DFT results

orthorhombic PdSn₃ in Cmce, +2% biaxial strain in the (100) plane by PBEsol -> average volume per atom 22.9 Å3/atom; vs expt.: unstrained PdSn3 (Cmce): volume = 22.45 Å³/atom (diffraction)
orthorhombic Mg₂VO₃ in Immm, +2% uniaxial strain along [010] by PBEsol -> average volume per atom 9.5 Å3/atom
monoclinic bismuth indate in P2/m by PBEsol -> average volume per atom 18.7 Å3/atom; vs expt.: BiInO3 (Pna21): volume = 13.99 Å³/atom (diffraction)
zinc-blende beryllium sulfide, +2% biaxial strain in the (001) plane by PBEsol -> average volume per atom 14.5 Å3/atom
C16H11IO in P1 by r2SCAN+rVV10+SOC -> average volume per atom 10.8 Å3/atom
orthorhombic ordered Ta₀.₅Nb₀.₅Ru₂Co in Pmm2 by r2SCAN -> average volume per atom 13.7 Å3/atom
cubic palladium in Im3̄m by MEAM (force field) -> average volume per atom 14.1 Å3/atom; vs expt.: Pd (Fm-3m): volume = 14.75 Å³/atom (diffraction)
monoclinic Cu₂CdSiSSe₃ in Cm by PBEsol -> average volume per atom 21.1 Å3/atom